Ge5Si3 (space group Cm) (-1.5% biaxial strain in the (001) plane) was studied in GGA-PBE, where its energy relative to the unstrained cell equals 5.281 meV/atom and its mean in-plane stress, positive in tension equals -2.549 GPa.
Within GGA-PBE, trigonal AlIn₂N₃ (space group P-3m1) is found to have a calculated smallest direct gap of 0.983 eV.
trigonal In₃P₂As (space group P3m1) was studied in HSE06@PBE, where its calculated smallest direct gap equals 0.891 eV.
tetragonal magnesium orthosilicate (space group I4/mmm) was studied in GGA-PBE, where its calculated band gap equals 3.6 eV. Experiment gives Mg2SiO4 (forsterite, olivine, Pnma) a band gap of 8.8 eV (approximate).
Within GGA-PBE, Heusler YCu₂In (space group Fm-3m) is found to have a density of 7.450 g/cm³, a mean distance to the nearest neighbour of 2.882 Å, a lattice constant a of 6.656 Å and a mean distance from the Y site to its 8 nearest neighbours of 2.882 Å. Experimentally, it has a = 6.601 Å (diffraction).
Within GGA-PBEsol, corundum-type gallium oxide (ε_[11-20] = +2.4%, uniaxial) is found to have an energy relative to the unstrained cell of 4.451 meV/atom and a uniaxial stress, positive in tension of 6.669 GPa.
trigonal ordered W₀.₅Mo₀.₅Al₅ (space group P312) ((10-10) biaxial strain, ε = +2%) was studied in GGA-PBE, where its calculated band gap equals 0.0 eV.
Within GGA-PBEsol, orthorhombic ordered PbHf₀.₅Ti₀.₅O₃ (space group Imm2) is found to have a mean electron effective mass of 0.85 electron masses.
trigonal ordered Cd₀.₅Mg₀.₅Te (space group P3m1) was studied in GGA-PBE, where its calculated smallest direct gap equals 1.386 eV.
cubic NaBiHf₂O₆ (space group Fm-3m) was studied in SevenNet-l3i5 (machine-learned potential) (remark: without LO-TO splitting), where its highest zone-center phonon frequency equals 878 cm⁻¹.
tetragonal Li₅VP₂O₉ (space group I4/mcm) ((100) biaxial strain, ε = -0.5%) was studied in GGA-PBE, where its largest spin moment on one atom equals 1.839 μB, its energy relative to the unstrained cell equals 0.385 meV/atom and its mean in-plane stress, positive in tension equals -0.857 GPa.
Within PBE+D3(BJ), monoclinic AgInCl₄ (space group C2/m) (remark: doubtful) is found to have a hole mass (harmonic mean over directions) of 2.560 m_e.
orthorhombic ordered CoSn₀.₅Si₀.₅ (space group Imm2) ((100) biaxial strain, ε = -2%) was studied in MACE-MPA-0 (machine-learned potential), where its energy relative to the unstrained cell equals 10.70 meV/atom and its mean in-plane stress, positive in tension equals -5.833 GPa.
trigonal TiSn₂S₃Se₃ (space group P3m1) ((0001) biaxial strain, ε = -0.75%) was studied in PBE+D3(BJ), where its lattice constant a equals 3.632 Å, its lattice constant c equals 17.67 Å, its density equals 5.085 g/cm³, its mean distance to the nearest neighbour equals 2.571 Å, its shortest distance from Sn to its first shell of neighbours equals 2.577 Å and its longest distance from Sn to its first shell of neighbours equals 2.672 Å.
Within GGA-PBEsol, Mg3S2Se (space group I-4m2) is found to have a bulk modulus of 54 GPa.
Within GGA-PBEsol, Ta3NbO10 (space group Amm2) (at 1.5 GPa) is found to have a longest distance from Nb to its first shell of neighbours of 1.983 Å and a change in volume of -1.893 %.